Calculated properties

| formula | symmetry | theory | result | experiment |
|---|---|---|---|---|
| Y2MgP | No. 166 | r²SCAN+rVV10 | principal EFG component V_zz at the P site 1.05 ×10²¹ V/m²; EFG asymmetry parameter η at the P site 0.00 | - |
| Cs2LiInAs2 | Ibam | r²SCAN+rVV10 | hole effective mass along the a axis 0.48 m_e; hole effective mass along c 0.75 m_e; effective mass of holes in the b direction 3.7 m_e | - |
| Hf3Pt5 | P4/mmm | DFT (r2SCAN) | average QTAIM atomic volume of Hf 12.1 Å3; average QTAIM atomic volume of Pt 20.6 Å3 | - |
| Cs2BeSnSe4 | Fddd | r²SCAN+rVV10 | principal EFG component V_zz at the Cs site 6.26 ×10²¹ V/m²; EFG asymmetry parameter η at the Cs site 0.05; absolute value of the nuclear quadrupole coupling constant of cesium 0.519 MHz; highest nuclear quadrupole resonance frequency of cesium 0.111 MHz; principal EFG component V_zz at the Be site -0.053 ×10²¹ V/m²; EFG asymmetry parameter η at the Be site 0.79 | - |
| Hg2NBr | P63/mmc | r²SCAN+rVV10 | NN Hg–N separation 2.03 Å; NN Hg–Br separation 3.32 Å | - |
| CrRhO4 | No. 65 | r²SCAN+U | interband imaginary permittivity ε″ at 3 eV 5.8; interband imaginary permittivity ε″ at 5 eV 7.8 | - |
| Bi3O4F | No. 15 | DFT (r2SCAN) | NN Bi–O separation 2.09 Å; NN Bi–F separation 2.52 Å | - |
| Cr2P3TeO12 | No. 9 | r²SCAN+U | average QTAIM atomic volume of Cr 7.7 Å3; average QTAIM atomic volume of P 2.8 Å3; average QTAIM atomic volume of Te 22.0 Å3; average QTAIM atomic volume of O 15.0 Å3 | - |
| YbAg2 | No. 74 | DFT (r2SCAN) | V/N 22.3 Å^3/atom | volume = 22.93 Å³/atom (diffraction) |
| Na3IBr2 | No. 71 | r²SCAN+rVV10 | NN Na–Br separation 2.93 Å; NN Na–I separation 3.05 Å | - |
| DyAl3 | No. 166 | DFT (r2SCAN) | formation energy from the elements -0.47 eV/atom | - |
| aluminum telluride (Al2Te3) | No. 146 | r²SCAN+rVV10 | computed E_g^dir (with SOC) 0.93 eV | Al2Te3 (wurtzite, P63mc): optical gap = 2.2 eV (300 K) |
| Sc2Cu5Al5 | No. 47 | DFT (r2SCAN) | formation energy from the elements -0.40 eV/atom | - |
| La2Cu3InGa4 | P-4m2 | DFT (r2SCAN) | La 5d orbital occupancy per atom 2.2; DOS-weighted average of E − E_F over occupied La 5d states -2.23 eV; La 4f orbital occupancy per atom 0.1; DOS-weighted average of E − E_F over occupied La 4f states -1.65 eV; Cu 3d orbital occupancy per atom 9.7; DOS-weighted average of E − E_F over occupied Cu 3d states -3.18 eV | - |
| CsTl2AlF6 | No. 166 | DFT (r2SCAN) | formation energy from the elements -2.96 eV/atom | - |
| CsNpTaO6 | Imma | r²SCAN+U | Ta 5d orbital occupancy per atom 2.3; tantalum 5d band centre (filled states only, valence band top at zero) -3.55 eV; O 2p orbital occupancy per atom 4.7; oxygen 2p band centre (filled states only, valence band top at zero) -2.14 eV | - |